Simulation summary

Compound; Space group; Case; Method; V/N [Å3/atom]; measured
WSiC2; #156; 4 GPa; DFT (PBEsol); 11.3; -
Al2GaAs3; #119; under biaxial strain of +2% in the (110) plane; SevenNet-l3i5 (machine-learned potential); 24.2; -
NiCuZn2; #47; -; PET-OMat-S (machine-learned potential); 12.5; -
WMoN2; P-3m1; -1% biaxial strain in the (0001) plane; DFT (PBE); 10.0; -
AlVGe2; #160; 5 GPa; DFT (PBEsol); 17.0; -
Mn2PtPd5; #123; -; PET-OMat-S (machine-learned potential); 15.1; -
Zn4S3Se; #156; ε_[11-20] = +1%, uniaxial; PET-OMat-S (machine-learned potential); 21.1; -
hexagonal diamond silicon; #194; ε_[1-100] = +2.4%, uniaxial; modified Tersoff (force field); 20.3; unstrained Si (Fd-3m): volume 20.02 Å³/atom (298 K, diffraction)